Compound & Symmetry & System & Functional & Remark & Result & experiment \\
\hline
SiP & R3m & atomically thin sheet, number of layers: 1 & PBEsol+D3(BJ) & - & computed energy band gap 1.5 eV & bulk SiP (Cmc21): band gap 1.71 eV \\
V2O5 & P21/c & sheet, 1 layer & rVV10 & doubtful & hole effective mass mh* harmonically averaged over directions 6.022 m_e & - \\